- AlBSb$_{2}$, two-dimensional crystal: revPBE+D3(BJ) calculated energy band gap 0.79 eV
- ordered GeS$_{1.5}$Se$_{0.5}$, two-dimensional crystal: PBEsol calculated energy band gap 0.15 eV
- Sc$_{2}$GaN$_{3}$ (Immm): HSE06 calculated energy band gap 2.01 eV
- ordered Cd$_{0.5}$Hg$_{0.5}$Se (P3m1), +0.5% biaxial strain parallel to (0001): RPBE calculated energy band gap 0.00 eV
- monoclinic indium monoselenide: HSE06@PBE calculated energy band gap 1.07 eV; vs expt.: InSe (rhombohedral, R3m): band gap = 1.32 eV (indirect)
- ordered AlSb$_{0.25}$As$_{0.75}$ (P$\bar{4}$3m), ε = +3% along [001], all other strain components zero: SCAN calculated energy band gap 0.96 eV
- Sn$_{3}$MgO$_{4}$, two-dimensional crystal, in-plane strain: -0.75%, biaxial: HSE06 calculated energy band gap 3.52 eV
- Hf3TiAl2C2 (P-3m1): PBEsol calculated energy band gap 0.00 eV
- Sn3GeO4 (Cm), at 3 GPa: HSE06@PBE calculated energy band gap 1.86 eV
- TaVO$_{5}$ (Pm): GW (G0W0 from PBE) calculated energy band gap 1.86 eV
- Hf3SnTe8 (P-3m1): PBE+D3(BJ) calculated energy band gap 0.00 eV
- ZnSiS$_{3}$ (R3c): HSE06@PBE calculated energy band gap 1.15 eV
- ordered In$_{0.5}$Al$_{0.5}$P (P3m1): GW (G0W0 from PBEsol) calculated energy band gap 2.10 eV; vs expt.: In0.5Al0.5P (alloy, F-43m): smallest direct gap = 2.69 eV (film, 5 K)
- MoSnS2Se2 (P3m1), on the lattice of ZrSnS2Se2: LDA calculated energy band gap 0.00 eV
- PbTiO$_{4}$ (Cmmm), +1.2% biaxial strain parallel to (001): LDA calculated energy band gap 0.77 eV
- InAlO3 (Cm): HSE06@PBE calculated energy band gap 3.35 eV